In the lab, K2GeAs2 (Ibam) shows a volume of 30.58 Å³/atom (diffraction). Calculations on K2GeAs2 [Ibam, No. 72] with PBE yield an atomic volume of 31.9 Å³/atom.
With LDA, we obtain for Sn7Se6Te [C2/m, No. 12] an atomic volume of 26.3 Å³/atom.
With LDA, we obtain for SnGeSiN4 [P21/m] (-1% biaxial strain in the (001) plane) an atomic volume of 12.6 Å³/atom.
Measurements on unstrained MnPt (P4/mmm) find a volume of 13.79 Å³/atom (diffraction). With PET-OMat-S (machine-learned potential), we obtain for intermetallic MnPt [P4/mmm, No. 123] (+1% (001) biaxial strain) (remark: doubtful: it relaxed to a cell whose proportions differ from the given one's by over 8%) an atomic volume of 15.1 Å³/atom.